DFT results

compound; space group; case; method; remark; theoretical band gap [eV]; observed
Ag₃Ni₃Sn₂; P4̄m2; -; PBEsol; -; 0.0; -
TaVO₅; P2₁/m; +2.4% (001) biaxial strain, out-of-plane dimension fixed; PBEsol; -; 1.5; -
RhCu; Pmma; +1.2% uniaxial strain along [010]; PBE; -; 0.0; -
Pb₂BiTaO₆; Pmm2; -; PBE; -; 1.3; -
SnSe₂O₆; Pa3̄; uniaxially strained by +0.75% along [001]; HSE06@PBE; doubtful: the step to a band edge, which was taken from another method's bands, may not hold here; 4.7; -
B1 YAs; -; -; AM05; -; 0.0; -
MgZnSe2; P3m1; +1.6% biaxial strain in the (0001) plane; PBE0@PBE; -; 3.2; -
WMoSe4; Pmmn; -4.5% uniaxial strain along [001], other dimensions held; PBE0; -; 2.0; Mo0.5W0.5Se2 (monolayer, P63/mmc): optical gap 1.65 eV (monolayer, 12 K, photoluminescence)
antiperovskite Y₃InC; -; (110) biaxial strain, ε = +2.4%; WC; -; 0.0; -
PbFe₂TiO₆; R3; -; r2SCAN; -; 1.4; -
MnPdGe; P6̄2m; opposite spins on successive (0001) layers; PBE; -; 0.0; -
K2NiF4-type Ca₂SiO₄; -; (110) biaxial strain, ε = +2%; PBEsol; -; 4.2; -
LiNbO₃; C2/m; (010) biaxial strain, ε = -2.25%; PBEsol; -; 3.5; unstrained LiNbO3 (trigonal, R3c): band gap 4.2 eV (single crystal)
ordered Hf₀.₅Zr₀.₅S₂; -; freestanding sheet, biaxial in-plane strain ε = -1.5%; PBE; -; 1.0; -
Pt₃ZnO₆; Cmmm; ε = +1.5% along [100], all other strain components zero; revTPSS; -; 0.3; -
VCuNi; Imm2; -; PBE; -; 0.0; -
CoNi2Si6; P-3m1; -1.5% biaxial strain in the (0001) plane; revPBE; -; 0.0; -
GaSb; Immm; -; PBEsol; -; 0.0; GaSb (phase not stated): band gap 0.7 eV (single crystal, 298 K, E0 transition, optical measurement)
Bi2Se2ICl; Pmn21; on the lattice of Bi2S2ICl; r2SCAN; -; 1.8; -
CuF; P6₃mc; -; HSE06; -; 1.6; -
jadeite (NaAlSi₂O₆); -; -; HSE06@PBE; -; 7.4; -
Ba₂ZrTiO₆; Fm3̄m; +1.6% (110) biaxial strain, out-of-plane dimension fixed; LDA+U+SOC; -; 2.6; unstrained Ba2ZrTiO6 (alloy, Pm-3m): band gap 3.3 eV (diffuse reflectance)
NaCl-type KBr; -; -; PBE0; -; 6.3; band gap 7.4 eV (rock salt, mostly low-temperature values)
BaPbSn₂O₆; Amm2; -4.5% (100) biaxial strain, out-of-plane dimension fixed; HSE06@PBE; -; 3.6; -